First-principles data

r2SCAN+D3(BJ) predicts that orthorhombic I has a mean atomic volume of 41.5 Å^3/atom. In the lab, it shows a volume of 42.63 Å³/atom (diffraction).